Computed values

According to r²SCAN, Be<sub>2</sub>Mn (P6<sub>3</sub>/mmc) has a density ρ of 4.32 g cm⁻³, an E<sub>hull</sub> (compound itself excluded from the hull) of -116 meV atom⁻¹, an E<sub>coh</sub> per atom of 3.85 eV/atom and an electronic DOS g(E<sub>F</sub>) of 0.19 per eV per atom. Measurements on it find a density of 4.494 g/cm³ (X-ray density).

At the r²SCAN+rVV10 level, Hf6RePb2 (P-62m) shows an intermediate-to-maximum principal plasma frequency ratio of 0.44, an α<sub>sol</sub> (flat surface) of 46 %, a daylight transmittance at a film thickness of 10 nm of 25 %, a −Re(ε)/Im(ε) at a wavelength of 633 nm of 0.00, a R(633 nm) of 50 % and a reflectance difference between polarizations at 633 nm of 6 points.

According to r²SCAN+rVV10, the NbBr<sub>4</sub> (100) surface (C2/m) has a surface energy γ of 0.1 J/m².

According to r²SCAN+U, CoSb<sub>2</sub>O<sub>6</sub> (P4<sub>2</sub>/mnm) has a density ρ of 6.50 g cm⁻³ and an E<sub>hull</sub> (compound itself excluded from the hull) of -136 meV atom⁻¹.

At the r²SCAN level, CsPN<sub>2</sub> (Cmce) (temperature: 300) shows a phonon thermal conductivity along the c axis at room temperature from r2SCAN Boltzmann transport calculations of 6.96 W m-1 K-1.

At the r²SCAN+rVV10 level, YNiIn (P-62m) shows a calculated energy gap of 0.0 eV.

According to HSE, Ge<sub>5</sub>Te<sub>6</sub> (R-3) has a calculated minimum direct energy gap of 0.99 eV.

According to r²SCAN+rVV10, Sc2Bi (P4/nmm) has a calculated energy gap of 0.0 eV.

According to Boltzmann equation in the hybrid HSE06+D3, AlSiTe (R-3m) (remark: relaxed again to a volume 8% smaller than its try's) has a HSE06 Boltzmann-transport lattice thermal conductivity anisotropy (highest/lowest direction) at room temperature of 8.08, a wave-like tunneling fraction of κ<sub>L</sub> at room temperature from the Boltzmann transport equation with HSE06 of 0.20 %, a mean relative phonon linewidth at room temperature (BTE, HSE06) of 0.46 %, a HSE06-BTE phonon thermal conductivity at room temperature, minimised over all directions of 3.78 W m-1 K-1 and an average lattice thermal conductivity at room temperature (HSE06) of 21.64 W m-1 K-1.

At the r²SCAN+rVV10 level, chalcopyrite ZnSnAs2 (I-42d) shows an average volume per atom of 25 Å³ per atom. In experiments on ZnSnAs2 (I-42d), the volume is 25.04 Å³/atom (diffraction).

At the r²SCAN level, the (0001) surface of CaNiZn (P-62m) (no spin) shows a work function of 2.6 eV.

According to r²SCAN+rVV10, SrBi2 (C2/m) has a shear modulus of elasticity of 14 GPa and a Young's modulus of 37 GPa.

At the HSE level, MnRa<sub>2</sub>S<sub>3</sub> (Pnma) shows a calculated energy gap of 3.0 eV.

At the r²SCAN level, the CdCu<sub>2</sub>SiSe<sub>2</sub>S<sub>2</sub> (100) surface (C2) shows a surface energy γ of 0.3 J/m².

At the r²SCAN level, ordered Mn<sub>2</sub>Ga<sub>0.5</sub>Al<sub>2.5</sub> (C2/m) shows an intermediate-to-maximum principal plasma frequency ratio of 1, an α<sub>sol</sub> (flat surface) of 44 %, a daylight transmittance at a film thickness of 200 nm of 0.00 %, a −Re(ε)/Im(ε) at a wavelength of 555 nm of 0.03, a R(555 nm) of 50 % and a reflectance difference between polarizations at 555 nm of 2 points.

At the r²SCAN+rVV10 with independent particles and HSE06's gap, at long wavelengths level, TaCu<sub>3</sub>Te<sub>2</sub>Se<sub>2</sub> (Cmm2) shows a zero-frequency birefringence at the independent-particle level of 0.120 and an index of refraction n(λ → ∞) at the independent-particle level of 2.86.